Calculated properties

| crystal | symmetry | system | method | remark | EA [eV] | experiment |
|---|---|---|---|---|---|---|
| (112̄0)-oriented trigonal SrAs₂O₆ surface | P3̄1m | 9.8 Å slab | GGA-PBEsol | - | 4.6 | - |
| GeSb₂S₂Te₂ | - | neutral S_{Te} center (next to 3 Sb) in a sheet, 28-atom simulation cell | GGA-PBEsol | doubtful | 5.1 | - |
| (010)-oriented monoclinic Bi₃SbS₂Te₄ surface | Cm | 6.3 Å slab | LDA | - | 4.5 | - |
| (010)-oriented orthorhombic LiC surface | Immm | 9.6 Å slab | r²SCAN | - | 3.1 | - |
| 3R-molybdenum(IV) selenide | R3m | 2D slab, layer count 5 | WC | doubtful | 4.0 | - |
| (112̄0)-oriented rhombohedral yttrium monoaluminate surface | R3̄c | 8.0 Å slab | GGA-PBEsol | - | 2.7 | - |
| (010)-oriented orthorhombic aluminium niobate surface | Pbcn | 11.3 Å slab | PBE0 | - | 3.3 | - |
| (112̄0)-oriented trigonal GaAl₂Sb₃ surface | P3m1 | 8.7 Å slab | r²SCAN | - | 4.1 | - |
| hexagonal tungsten disulphide | P6₃/mmc | 2D slab, layer count 3 | GGA-PBE | - | 3.8 | WS2 (R3m): electron affinity = 3.62 eV (film, 1 layer, inverse photoemission with UPS) |
| tetragonal MgSn₃O₄ | I4mm | 2D slab, 1L nanosheet | LDA | doubtful | 3.0 | - |
| SnCO4 | I-4 | (100) surface, 7.3 Å film | GGA-PBE | - | 5.6 | - |
| Ba2PCl | R-3m | (11-20) surface, 11.4 Å film | LDA | - | 2.6 | - |